Task: estimate the r2SCAN meta-GGA result for TiNbNi in Ima2, no. 46.
Answer: density of states within about 0.4 eV of the Fermi energy 1.055 states/eV per atom

Task: estimate the r2SCAN meta-GGA result for a (110)-oriented surface of ZrPd$_2$Ag in P4/mmm, no. 123 (4.8 Å film).
Answer: density of states within about 0.2 eV of the Fermi energy 0.383 states/eV per atom

Q: What does HSE06 hybrid DFT give for the point defect v$_\text{Cr}^{×}$ (site 1 of 3) in V$_4$Cr$_3$Ga in P4/mmm, no. 123 (32-atom cell, from the pure elements) (remark: doubtful: it includes the strain energy of another functional's geometry)?
A: The ΔE$_f$ is 2.09 eV.

Q: What does r2SCAN meta-GGA give for CuMoO$_4$-III (remark: not the ground state)?
A: The length of lattice vector a is 4.746 angstrom, the unit-cell edge length b is 4.858 angstrom, the lattice parameter c is 5.874 angstrom, the theoretical density is 5.562 g/cc, the mean nearest-neighbour distance is 1.834 angstrom and the shortest nearest-neighbor distance is 1.756 angstrom.
Experimentally, CuMoO4 (P-1) has a = 4.737, b = 4.872, c = 5.864 Å (crystal structure determination, on the paper's own axes).

Task: estimate the r2SCAN meta-GGA result for the point defect Ni$_\text{Ag}$ in LaAg$_4$Zn in F$\bar{4}$3m, no. 216 (1 in 16).
Answer: length of lattice vector a 7.836 angstrom, average of the 6 shortest interatomic distances from the doping site 2.671 angstrom and ΔV$_{atom}$/V$_{atom}$ -1.852 %

Task: estimate the HSE06 hybrid DFT result for Ti$_2$TaRu$_6$Al$_3$ in P$\bar{3}$m1, no. 164.
Answer: calculated bandgap 0.00 eV

Task: estimate the TASK result for EuHBr in P4/nmm.
Answer: total magnetic moment per atom 2.33 μ_B/atom

Q: What does r2SCAN+SOC give for the point defect V$_\text{Sn}^{×}$ in SrSnS$_2$F in P4/nmm, no. 129 (40-atom cell)?
A: The density of states within about 0.4 eV of the Fermi energy is 0.301 states/eV per atom.